Computed values

[HSE06] wolframite-type MgWO4 [P2/c], -1% uniaxial strain along [010]: lattice parameter a = 4.706 Å, b-axis lattice constant = 5.627 Å, lattice constant c = 4.939 Å, crystal density = 6.912 g/cc, average nearest-neighbor distance = 1.871 Å, shortest W–neighbor distance in the first coordination shell = 1.788 Å; vs measured: MgWO4 (wolframite, P2/c): a = 4.689, b = 5.675, c = 4.928 Å (powder x-ray diffraction, on the paper's own axes); unstrained MgWO4 (P2/c): density = 6.89 g/cm³
[r2SCAN] InAuAs2 [C2/m], -0.8% biaxial strain in the (001) plane: lattice parameter a = 11.48 Å, b-axis lattice constant = 3.656 Å, lattice constant c = 4.427 Å, crystal density = 8.619 g/cc, average nearest-neighbor distance = 2.584 Å, shortest As–neighbor distance in the first coordination shell = 2.469 Å